First-principles data

SnTiO₄ (Cmmm, no. 65) by GW (G0W0@LDA) → computed VBM–CBM gap 3.40 eV
PbHfBa₂O₆ (P4/mmm, no. 123) by DFT (PBEsol) → computed VBM–CBM gap 0.50 eV
Rb₂TeCl₃Br₃ (R3m, no. 160), +3% uniaxial strain along [11-20] by DFT (PBEsol) → computed VBM–CBM gap 2.12 eV
Ga5AlP6 (Cm), +2.25% shear strain between [001] and [010] by DFT (PBEsol) → computed VBM–CBM gap 1.35 eV
Sc₂Ge₂Te₅ (P3̄m1, no. 164), -3% biaxial strain in the (0001) plane by r2SCAN+rVV10 → computed VBM–CBM gap 0.34 eV
CdCl2-type NiCl₂ by DFT-LDA → computed VBM–CBM gap 0.57 eV; vs experiment: band gap = 4.7 eV (single crystal, 100 K, photoconductivity)
Al4GaP7N12 (P3m1) by HSE03 → computed VBM–CBM gap 0.00 eV
CdI2-type MgI₂, +1% biaxial strain in the (0001) plane by HSE06 hybrid DFT → computed VBM–CBM gap 4.38 eV
SrCaSi (Pnma), -1% biaxial strain in the (001) plane by r2SCAN meta-GGA → computed VBM–CBM gap 0.65 eV
TlSbI₄ (Cmmm, no. 65) by PBE0@PBE → computed VBM–CBM gap 1.73 eV
cubic CsGeI3 (Pm-3m) by HSE06@PBE → computed VBM–CBM gap 0.84 eV; vs experiment: CsGeI3 (phase not stated): band gap = 1.6 eV (approximate value)
Sn₆SiO₈ (P6₃mc, no. 186), +0.5% uniaxial strain along [0001] by DFT (PBE) → computed VBM–CBM gap 1.87 eV
ZnMgO₂ (P3m1, no. 156) by DFT (PBEsol) → computed VBM–CBM gap 1.49 eV; vs experiment: ZnMgO2 (alloy, P63mc): band gap = 4.5 eV (film)
rhombohedral TaBiBa₂O₆, +1% biaxial strain in the (0001) plane by PBE0@PBE → computed VBM–CBM gap 4.43 eV; vs experiment: TaBiBa2O6 (R-3): band gap = 3.2 eV (film, 40 nm, optical absorption)
cubic HfO₂ (Fm3̄m, no. 225) by HSE06 hybrid DFT → computed VBM–CBM gap 5.33 eV; vs experiment: HfO2 (P21/c): band gap = 5.9 eV
HgCdSTe (Pmm2, no. 25) by MS2 → computed VBM–CBM gap 0.00 eV